First-principles data

When CsI (Pm-3m) at ambient pressure is measured, the band gap is 6.2 eV. At the PBEsol level, B2 CsI (at 1 GPa) shows a calculated smallest valence-to-conduction band gap at the same k-point of 3.960 eV.
According to PET-OMAD-S (machine-learned potential), tetragonal ScPd2Cu (P4/mmm, No. 123) has a V/N of 14.7 Å^3/atom.